Calculations on Nb2Mo6C3N5 (space group P3m1) with r2SCAN meta-GGA yield a formation enthalpy of -0.51 eV/atom. With DFT-LDA, we obtain for Te substituting for O in HgO (space group P3221) (1 in 12) a theoretical largest gap near EF of 0.942 eV and a theoretical E_LUMO − E_HOMO of 0.942 eV. In experiments on undoped HgO (Pnma), the band gap is 2.2 eV (at an unstated temperature).